crystal & symmetry & case & method & remark & calculated band gap [eV] & measured \\
\hline
Al4Se3S & P3m1 & - & PBE+D3(BJ) & - & 1.1 & - \\
η2-CuAl & - & (001)-plane biaxial strain: +1.2% & PW91 & - & 0.0 & unstrained CuAl (C2/m): band gap = 0 eV (metallic, no gap) \\
Nb$_{2}$LiKO$_{6}$ & R3 & - & HSE06@PBE & - & 4.5 & - \\
Zr$_{3}$HfSe$_{8}$ & P$\bar{4}$m2 & - & DFT-LDA & - & 0.2 & - \\
hexagonal yttrium monoaluminate & P6$_{3}$/mmc & - & HSE06@PBE & - & 5.4 & - \\
cubic germanium(II) telluride & Fm$\bar{3}$m & - & r2SCAN meta-GGA & - & 0.4 & GeTe (distorted rock salt, R3m): band gap = 0.6 eV \\
GaCuAsBr & I2$_{1}$2$_{1}$2$_{1}$ & uniaxial ε_[100] = -2.25%, ε$_{⊥}$ = 0 & PW91 & - & 0.2 & - \\
Ti$_{2}$VS$_{2}$Se$_{4}$ & C2/m & fixed VSn$_{2}$S$_{2}$Se$_{4}$ cell & DFT (PBEsol) & - & 0.0 & - \\
Zr$_{2}$GeSiO$_{8}$ & I$\bar{4}$ & (100)-plane biaxial strain: +1% & HSE06@PBE & - & 5.9 & - \\
zinc manganese oxide & Imma & (001)-plane biaxial strain: +1% & DFT (PBE) & doubtful: the gap is so narrow that the bands may be crossed or inverted & 0.0 & ZnMn2O4 (spinel, I41/amd): band gap = 1.7 eV (p-type) \\
Cu6ZnGe & P-6m2 & -0.8% biaxial strain in the (0001) plane & DFT (PBE) & - & 0.0 & - \\
zinc-blende cadmium(II) selenide & F$\bar{4}$3m & external pressure of 4 GPa & HSE06 hybrid DFT & - & 1.4 & CdSe (sphalerite, F-43m) at ambient pressure: band gap = 1.7 eV (300 K, direct) \\
BaAu5 & P6/mmm & +4.5% uniaxial strain along [1-100] & r2SCAN meta-GGA & - & 0.0 & unstrained BaAu5 (P6/mmm): band gap = 0 eV (a metal, no gap) \\
InGaSeTe & P-3m1 & +1% biaxial strain in the (0001) plane & r2SCAN+rVV10 & - & 0.2 & - \\
NbTaAl$_{2}$Pb$_{4}$O$_{12}$ & I4/mmm & - & DFT (PBE) & doubtful & 1.2 & - \\
Ti$_{2}$SrPbO$_{6}$ & P4/mmm & external pressure of 20 GPa & HSE06 hybrid DFT & - & 2.5 & Pb0.5Sr0.5TiO3 (alloy): optical gap = 3.55 eV (film) \\
zinc-blende ZnS & - & - & HSE06@PBE & - & 3.4 & band gap = 3.6 eV (β, 0 K) \\
GeSi2O6 & C2 & - & DFT-LDA & - & 4.4 & - \\
ScHfLaKO$_{6}$ & F$\bar{4}$3m & - & vdW-DF-C09 & - & 0.0 & - \\
Mo$_{2}$Ta$_{2}$S$_{5}$Se$_{3}$ & Pm & - & DFT-LDA & - & 0.0 & - \\
B4 magnesium monoxide & - & (10$\bar{1}$0)-plane biaxial strain: -1% & DFT-LDA & - & 3.3 & unstrained MgO (rock-salt, Fm-3m): band gap = 7.8 eV (approximate) \\
CuAu-ordered AlGaAs$_{2}$ & P$\bar{4}$m2 & (001)-plane biaxial strain: -2% & HSE06@PBE & doubtful: the step to a band edge, which was taken from another method's bands, may not hold here & 1.6 & - \\
SnSi$_{5}$C$_{6}$ & P3m1 & - & DFT (PBEsol) & - & 0.7 & - \\
R-phase bismuth iron oxide & - & (0001)-plane biaxial strain: +1.5% & DFT (PBEsol) & - & 0.8 & - \\